## TaAs₂ (tantalum diarsenide) [P6₂22, no. 180], at 10 gigapascals
PBEsol results
remark: without LO-TO splitting
maximum zone-center phonon frequency (no LO-TO splitting): 233 1/cm
measured: TaAs2 (monoclinic, C2/m) at ambient pressure: highest zone-centre phonon 286.3 cm⁻¹ (single crystal, 10 K, polarized Raman scattering)

## Au₂SiS₃ [Cc, no. 9]
PBEsol results
remark: without LO-TO splitting
maximum zone-center phonon frequency (no LO-TO splitting): 559 1/cm